Calculated properties

NbNO(110) surface [I4₁md, no. 109], 5.6-Å-thick slab by HSE06@PBE => calculated VBM–CBM gap 3.33 eV; vs measured: NbNO (P21/c): optical gap 2.1 eV (at an unstated temperature, on a film)
GeSi₂N₄(010) surface [P2₁/m, no. 11], 7.4-Å-thick slab by PET-OMat-S (machine-learned potential) => surface energy per unit area 2.41 J m-2
MgF2 [Pa-3] by HSE06@PBE => calculated widest band gap in the vicinity of the Fermi level 9.309 eV, calculated energy gap between occupied and unoccupied states 9.309 eV; vs measured: MgF2 (P42/mnm): band gap 12.4 eV (reflectance)
AlInGa2O6 [R3], neutral O interstitial, 40-atom cell, from the pure elements by r²SCAN+D3(BJ)-ATM => energy of formation 2.47 eV
aluminum sulfide(101̄0) surface [R3̄c, no. 167], 3.5-Å-thick slab by GGA-PBEsol => average nearest-neighbor distance 2.281 Å, distance between the top and bottom atomic planes of the slab 2.474 Å, shortest interatomic distance 2.240 Å
Al₃P₂As(010) surface [Imm2, no. 44], 11.8-Å-thick slab by GGA-PBE => calculated minimum direct band gap 1.647 eV
2H-tungsten diselenide by GGA-PBE => calculated widest band gap in the vicinity of the Fermi level 0.981 eV, calculated energy gap between occupied and unoccupied states 0.981 eV; vs measured: band gap 1.2 eV (indirect)
Cs2SnI6 [Fm-3m], (111) surface, 13.9 Å film by SevenNet-l3i5+D3(BJ) (machine-learned potential) => surface energy per unit area 0.11 J m-2